Crystal, Space group, System, Method, Result, lab value
beta-Co, -, -, DFT-HSE06, density of states within about 0.2 eV of the Fermi energy 0.393 states/eV per atom; spin polarization near the Fermi level -52.17 %; largest single-site spin moment (m_max) 1.838 μ_B, "Co (cubic close-packed (fcc), nanocrystalline, Fm-3m): ordered moment = 1.8 μB (film, 21.6 nm, for Co, 300 K, SQUID magnetometry)"
MnCo2InN, "P4/mmm, tetragonal", +0.8% [001] uniaxial strain, DFT-PBEsol, mean transverse normal strain -0.147 %, -
L10 FeNi, P4/mmm, -, DFT-PBEsol, a 2.472 angstrom; lattice constant c 3.524 angstrom; crystal density 8.831 g/cm3; ⟨d_NN⟩ 2.472 angstrom; smallest first-neighbour distance of nickel 2.472 angstrom; maximum first-shell Ni–neighbour separation r_max 2.482 angstrom, "a = 2.533, c = 3.582 Å (tetrataenite, X-ray diffraction); FeNi (tetrataenite, P4/mmm): density = 8.28 g/cm³"
orthorhombic BaSi2, -, external pressure of 4 GPa, sX-LDA, calculated minimum direct band gap 0.950 eV, "BaSi2 (Pnma): smallest direct gap = 1.39 eV (film, 500 nm, 295 K, direct absorption edge from photocurrent spectrum)"
BaSrScFeO6, "F-43m, cubic", cell parameters taken from BaSrLaFeO6, DFT-PBEsol, ⟨d_NN⟩ 2.165 angstrom; average nearest-neighbor distance at the 6-coordinate Sc site 2.197 angstrom, -
Sc6TeSe, "Amm2, orthorhombic", -, PET-OMAD-S (machine-learned potential), average volume per atom 22 Å³ per atom, -
AlB4N5, Imm2, -, DFT-HSE06, calculated band-gap energy 4.7 eV, -
Sc2CrNi9, "P4/mmm, tetragonal", +1% [001] uniaxial strain, BEEF-vdW, magnetic moment 0.1 μ_B/atom, -